First-principles data

* CsCl-type PdIn, (001) in-plane biaxial strain of +1%: DFT (PBE) mean atomic volume 18.2 Å^3/atom
* Cs2PdI6 (I4/mmm, No. 139): r2SCAN meta-GGA mean atomic volume 42.6 Å^3/atom
* ZnGeN2 (P3m1, No. 156): SevenNet-l3i5 (machine-learned potential) mean atomic volume 12.0 Å^3/atom [experimental value: ZnGeN2 (Pna21): volume 11.40 Å³/atom (diffraction)]
* Sb2SSeTe (R3m, No. 160): MACE-MPA-0+D3(BJ) (machine-learned potential) mean atomic volume 26.6 Å^3/atom